First-principles data

zirconium digermanide in P6222 | PET-MAD-S 1.6 (machine-learned potential) | volume per atom 18.4 Å^3/atom [experiment: ZrGe2 (Cmcm): volume = 17.78 Å³/atom (diffraction)]
ordered Zr0.5Ti0.5NbN2 in P3m1, neutral titanium-on-zirconium antisite, 32-atom cell | r2SCAN+SOC | density of states N(E) averaged over approximately EF ± 0.4 eV 0.324 states/eV per atom
LaLuO3 in P63/mmc, neutral Lu vacancy, 30-atom cell, from the pure elements | MACE-MPA-0 (machine-learned potential) | energy of formation 13.48 eV
Rh3CoGa4 in P4/mmm, (110) surface, 8.4 Å film | DFT-PBEsol | surface formation energy 1.53 J/m²
ordered In0.8Ga0.2P in I-4 | optPBE-vdW | me* 0.06 m_0
ordered Hf0.75Ti0.25TaSi in Amm2 | DFT (r2SCAN) | E_f -0.69 eV per atom
Cu2K3O4 in Cmcm, neutral vacancy on the potassium sublattice (6-fold site), 36-atom cell | r2SCAN+D3(BJ) | M_tot per cell 3 μB | largest atomic spin magnetic moment 0.586 μB
NaO4PrTi in P4/nmm, (100) surface plane, 3.7 Å film | hybrid DFT (HSE06) | ionisation energy 4.68 eV
AgTl3Te2 in P21/c, neutral Te-on-Tl antisite (8-fold site), 24-atom cell | hybrid DFT (HSE06) | calculated largest spacing between adjacent energy levels near the Fermi level 0.833 eV | calculated occupied-unoccupied gap 0.000 eV
AgZr5 in P4/mmm, neutral hydrogen interstitial, 24-atom cell | DFT (LDA) | density of states N(E) averaged over approximately EF ± 0.4 eV 1.073 states/eV per atom
ordered Mg0.25Cd0.25Zn0.5O in I-4m2, (100) surface plane, 6.6 Å film | hybrid DFT (HSE06) | ionisation energy 5.23 eV
MgZn3Te4 in P3m1, (11-20) surface, 10.8 Å film | DFT-PBEsol | conduction band minimum below the vacuum level 3.38 eV
Hf2Co2Au in P4/mbm, (100) surface, 10.4 Å film | r2SCAN+rVV10 | density of states N(E) averaged over approximately EF ± 0.2 eV 0.980 states/eV per atom
AlInSc in P-6m2, (11-20) surface plane, 13.9 Å film | N12 | surface formation energy 1.13 J/m²
caesium magnesium bromide in P63/mmc, (10-10) surface plane, 6.5 Å film | HISS | calculated band-gap energy 5.90 eV
Ti2WPd3Ge3 in Amm2, neutral Ge vacancy (next to 6 Pd, 2 Ti and 1 W), 36-atom cell | AM05 | density of states N(E) averaged over approximately EF ± 0.4 eV 0.726 states/eV per atom